crystal & space group & system & functional & remark & result & experimental value \\
\hline
HfTiN$_2$ & P4/mmm, #123 & 1 + 1 superlattice & PBE & - & formation energy -1.72 eV per atom & - \\
rock-salt CaS & Fm-3m & at 1 GPa & PBEsol & without LO-TO splitting & ω$_{max}$(Γ) 238 cm-1 & CaS (Fm-3m) at ambient pressure: highest zone-centre phonon = 229 cm⁻¹ (single crystal, infrared reflection) \\
Sr$_4$S$_3$O & Pm$\bar{3}$m, #221 & - & LDA & - & calculated bandgap 1.97 eV & - \\
PtGe & P6$_3$/mmc, #194 & on the lattice of PtSn & LDA & - & lowest optical phonon frequency at Γ (imaginary shown as negative) -42.25 cm-1 & - \\
ZnO & F$\bar{4}$3m, #216 & at 12 GPa & PBEsol on HSE06 bands+SOC & - & directionally averaged electron mobility at 300 K 208.6 cm² V⁻¹ s⁻¹ & ZnO (zincite, P63mc) at ambient pressure: electron mobility = 200 cm²/(V s) (lattice mobility) \\
LaAg$_3$B$_2$ & P6/mmm, #191 & - & PBEsol & - & second-order elastic constant C$_{33}$ 173.1 GPa; second-order elastic constant C$_{44}$ 76.86 GPa; Drude ħω_p (rms average over x, y and z) 5.486 eV; basal-plane Drude plasma energy ħω_p 5.081 eV; free-carrier plasma energy in the c direction 6.217 eV; ⟨ρλ⟩ (orientational average) 10.61 10⁻¹⁶ Ω m² & - \\
CsBrF$_6$ & R$\bar{3}$, #148 & - & revPBE & doubtful & electron band mass 3.28 mₑ & - \\
Y$_3$Cu$_2$Au & P$\bar{3}$m1, #164 & - & LDA & doubtful: it includes the strain energy of another functional's geometry & formation energy -0.43 eV per atom & - \\
NbMoSi$_4$ & Cmmm, #65 & - & PBEsol & without LO-TO splitting & ω$_{max}$(Γ) 392 cm-1 & - \\
AlBN$_2$ & P3m1, #156 & - & PBEsol & - & a 2.851 angstrom; length of lattice vector c 4.669 angstrom; ρ 3.324 g/cm3; avg. NN distance r$_{NN}$ 1.641 angstrom; minimum first-shell distance around N 1.518 angstrom; maximum distance from N to its first-shell neighbors 1.891 angstrom & - \\
ZnTe & F$\bar{4}$3m, #216 & +2% uniaxial strain along [111] & GLLB-SC & - & directionally averaged hole effective mass (harmonic mean) 0.216 mₑ & unstrained ZnTe (zincblende, F-43m): hole mass = 0.6 m_e \\
Ba2N & R-3m & at 2 GPa & PBEsol & - & electronic DOS in a window of about ±0.2 eV centered on the Fermi energy 0.691 states/eV per atom; average v$_F$ 2.892 10⁵ m/s; Drude ħω_p (rms average over x, y and z) 2.494 eV; basal-plane Drude plasma energy ħω_p 2.860 eV; free-carrier plasma energy in the c direction 1.517 eV; ⟨ρλ⟩ (orientational average) 24.10 10⁻¹⁶ Ω m² & - \\